| compound | symmetry | system | functional | remark | result | lab value |
|---|---|---|---|---|---|---|
| PbGaCr₆ | #200 | - | PBEsol | - | density of states within about 0.2 eV of the Fermi level 0.739 states/eV per atom | - |
| TiNi | P4/nmm | at 7.5 GPa | PBEsol | - | density of states within about 0.2 eV of the Fermi level 1.107 states/eV per atom; mean Fermi velocity 2.395 10⁵ m/s | - |
| CuZr | Pm-3m | - | PBE | - | density of states within about 0.2 eV of the Fermi level 1.317 states/eV per atom; mean Fermi velocity 3.100 10⁵ m/s; spin polarisation near the Fermi level -4.48 % | - |
| VTiGe2 | Cmmm | on the lattice of HfTiGe2 | PBEsol | - | density of states within about 0.2 eV of the Fermi level 0.917 states/eV per atom; mean Fermi velocity 2.539 10⁵ m/s | - |
| VTiGe₄ | #22 | - | PBE | - | density of states within about 0.2 eV of the Fermi level 0.455 states/eV per atom | - |
| TiSi | #65 | -2.4% uniaxial strain parallel to [001] | r2SCAN | - | density of states within about 0.2 eV of the Fermi level 0.556 states/eV per atom | - |
| B20 NiSi | #198 | - | PBEsol | - | density of states within about 0.2 eV of the Fermi level 0.334 states/eV per atom | - |
| AlTiBi₂O₆ | #225 | at 3 gigapascals | PBEsol | doubtful | density of states within about 0.2 eV of the Fermi level 0.317 states/eV per atom | - |
| ordered Hf₀.₇₅Zr₀.₂₅ | #25 | at 0.5 gigapascals | LDA | - | density of states within about 0.2 eV of the Fermi level 0.828 states/eV per atom; mean Fermi velocity 3.202 10⁵ m/s | - |
| L12 Fe₃Ge | - | -0.5% uniaxial strain parallel to [110] | PBE | - | density of states within about 0.2 eV of the Fermi level 0.710 states/eV per atom; mean Fermi velocity 2.489 10⁵ m/s; spin polarisation near the Fermi level -62.78 %; largest spin moment on one atom 2.141 μB | unstrained Fe3Ge (Pm-3m): ordered moment 2.2 μB (for Fe, magnetization and Mossbauer spectroscopy) |
| B4N2AsP | P1 | -1% uniaxial strain along [001] | GFN1-xTB (tight binding) | - | density of states within about 0.2 eV of the Fermi level 0.205 states/eV per atom; energy relative to the unstrained cell 0.489 meV/atom; uniaxial stress, positive in tension -1.680 GPa | - |
| Zn₂AgAuNa₂ | #187 | - | PBE | - | density of states within about 0.2 eV of the Fermi level 0.322 states/eV per atom | - |